First-principles data

PBEsol predicts that SnMgLi₂Te₄ (I4̄, no. 82) has a formation energy of -0.62 eV/atom. r²SCAN+rVV10 gives InCr₆P (Pm3̄, no. 200) a formation energy of 0.21 eV/atom. MACE-MPA-0 (machine-learned potential) gives InAu₂Mn (Pmmm, no. 47) a formation energy of -0.07 eV/atom. r²SCAN gives Ti₂YLaO₆ (P4/mmm, no. 123) a formation energy of -3.41 eV/atom. r²SCAN gives ZnAuAgGeTe₄ (I4̄, no. 82) a formation energy of -0.17 eV/atom. LDA gives CdIn₆Sr₂ (P3̄m1, no. 164) (remark: doubtful: it includes the strain energy of another functional's geometry) a formation energy of -0.38 eV/atom. PET-MAD-S 1.6 (machine-learned potential) gives BaSeBr (Immm, no. 71) a formation energy of -2.16 eV/atom. OFR2 predicts that CaFeAs2O6 (R3) (remark: doubtful: it includes the strain energy of another functional's geometry) has a formation energy of -1.47 eV/atom. r²SCAN gives MoV₂S₂Se₄ (P3m1, no. 156) (remark: doubtful: it includes the strain energy of another functional's geometry) a formation energy of -0.87 eV/atom. WC predicts that Pb₂TiCaO₆ (F4̄3m, no. 216) (remark: doubtful: it includes the strain energy of another functional's geometry) has a formation energy of -2.01 eV/atom. HSE06 gives TaWCo6 (I4mm) (remark: doubtful: it includes the strain energy of another functional's geometry) a formation energy of 0.41 eV/atom. PBEsol predicts that ZrSeTe (I212121) has a formation energy of -0.68 eV/atom. PBEsol gives CrB (P63/mmc) a formation energy of 0.05 eV/atom. As measured, CrB (Cmcm) has a formation enthalpy of -75.31 kJ/mol (298 K). r²SCAN predicts that silicon monoselenide (Fm3̄m, no. 225) (remark: doubtful: it includes the strain energy of another functional's geometry) has a formation energy of 0.15 eV/atom. AM05 predicts that NiPt₄Fe₅ (Pmmm, no. 47) (remark: doubtful: it includes the strain energy of another functional's geometry) has a formation energy of -0.17 eV/atom. r²SCAN predicts that Al₂ZnB₆ (P6/mmm, no. 191) has a formation energy of 0.05 eV/atom. LDA gives SnSe₃ (P4/nmm, no. 129) (remark: doubtful: it includes the strain energy of another functional's geometry) a formation energy of -0.13 eV/atom. PBEsol predicts that Ti₂GaCuSe₆ (R3, no. 146) has a formation energy of -0.73 eV/atom. HSE06 gives Ba₂TlKBr₆ (R3, no. 146) a formation energy of -2.05 eV/atom. revTPSS predicts that Pb4SnSe2Te3 (R3m) (remark: doubtful: it includes the strain energy of another functional's geometry) has a formation energy of -0.44 eV/atom. r²SCAN predicts that cesium hexabromotantalate(V) (R3̄, no. 148) has a formation energy of -1.50 eV/atom. HSE06 gives Ca₂GeAs₂ (Cmc2₁, no. 36) a formation energy of -0.87 eV/atom. PET-OMat-S (machine-learned potential) predicts that Sn₄Fe₅Si (P4/mmm, no. 123) has a formation energy of 0.20 eV/atom. HSE06 predicts that In₂PAs (P3̄m1, no. 164) (P-3m1 order with 12% unlike pairs) (remark: doubtful: it includes the strain energy of another functional's geometry) has a formation energy of 0.00 eV/atom. PBEsol gives Ag₃Rb₂KO₆ (C2/m, no. 12) (C2/m order with 67% unlike pairs) a formation energy of -0.73 eV/atom. r²SCAN predicts that calcium pyrotantalate (P2₁, no. 4) has a formation energy of -3.33 eV/atom. SCAN gives CoIr₂W (Amm2, no. 38) (remark: doubtful: it includes the strain energy of another functional's geometry) a formation energy of -0.30 eV/atom. HSE06 gives AgAlS2 (Ama2) a formation energy of -0.78 eV/atom. r²SCAN gives Pb₄SSe₂Te (R3m, no. 160) (R3m order with 30% unlike pairs) a formation energy of -0.63 eV/atom. N12 gives MnCr₂TiO₈ (Cm, no. 8) (remark: doubtful: it includes the strain energy of another functional's geometry) a formation energy of -1.99 eV/atom. revTPSS predicts that Al₃Zn₃Hf₂ (Pmmm, no. 47) (remark: doubtful: it includes the strain energy of another functional's geometry) has a formation energy of -0.38 eV/atom. In experiments on Al3Zn3Hf2 (alloy, Pm-3m), the formation enthalpy is -360.8 kJ/mol (300 K, direct drop calorimetry). HSE06+D3(BJ) gives C₆H₁₄N₄O₄Se₂ (P1̄, no. 2) (remark: doubtful: it includes the strain energy of another functional's geometry) a formation energy of -0.40 eV/atom.